Simulation summary

With HSE06+D3, we obtain for antiferroelectric KCN (remark: in the model cell's axes, which needn't be the real crystal's) an elastic stiffness coefficient c11 of 29.6 GPa, an elastic stiffness coefficient c12 of 3.2 GPa, an elastic stiffness coefficient c13 of 23.1 GPa, an elastic stiffness coefficient c33 of 44.5 GPa, an elastic stiffness coefficient c44 of 3.0 GPa and an elastic stiffness coefficient c66 of 3.9 GPa.
Experimentally, Cs2MgGe3Se8 (P212121) has a band gap of 2.04 eV (orthorhombic). With HSE06, we obtain for Cs2MgGe3Se8 [P212121] (on the r2SCAN+rVV10 structure) a calculated electronic band gap of 2.49 eV.
With PBE+U, we obtain for MnBaO3 [No. 186] a high-frequency dielectric constant ε∞ of 5.06.
Experimentally, Al2CuO4 (Fd-3m) has a volume of 9.40 Å³/atom (diffraction). With PBE+D3, we obtain for Al2CuO4 [No. 227] a V/N of 9.5 Å³ per atom.
Experimentally, NaI (Fm-3m) has a band gap of 5.8 eV. With HSE06, changed by as much as spin-orbit coupling changes the semilocal one, we obtain for NaI [Fm-3m] (on the r2SCAN+rVV10 structure) a calculated electronic band gap of 4.45 eV.
When BeSO4 (I-4) is measured, the volume is 11.59 Å³/atom (diffraction). Calculations on BeSO4 [No. 82] with rVV10 yield a V/N of 11.6 Å³ per atom.
As measured, CdEuGeS4 (Ama2) has a band gap of 2.5 eV (orthorhombic). Calculations on CdEuGeS4 [No. 40] with r²SCAN+rVV10 yield a calculated minimum direct band gap of 0.39 eV.
With r2SCAN, we obtain for MnCu6La4S10 [No. 2] a length of lattice vector a of 6.604 Å, a b of 7.301 Å, a lattice constant c of 8.822 Å, a lattice angle α of 83.56 °, a unit-cell angle β of 74.30 ° and a unit-cell parameter γ of 89.86 °.
In experiments on CoO (Fm-3m), the formation enthalpy is -237.9 kJ/mol. With PBE0, we obtain for rock-salt CoO [Fm-3m] a formation energy of -1.47 eV atom⁻¹.
Experimentally, In2Li2GeS6 (Cc) has a band gap of 3.45 eV (powder). With DD-RSH-CAM with spin-orbit coupling, we obtain for In2Li2GeS6 [No. 9] (on the r2SCAN structure) a calculated electronic band gap of 3.89 eV.
In the lab, CdTe (F-43m) shows a static permittivity of 10.2 (zincblende, 300 K). With PBEsol, we obtain for zinc-blende CdTe a total (electronic + ionic) dielectric constant of 12.0.
When In2HgS4 (Fd-3m) is measured, the band gap is 2.0 eV (spinel, 300 K, direct, optical). Calculations on In2HgS4 [No. 227] (on the r2SCAN structure) with HSE06 with spin-orbit coupling yield a calculated electronic band gap of 1.42 eV.